DFT results

LDA run on alpha-germanium telluride [#160], +3% (11-20) biaxial strain finished: atomic volume = 27.6 A^3/atom [expt.: unstrained GeTe (Fm-3m): volume 27.16 Å³/atom (diffraction)]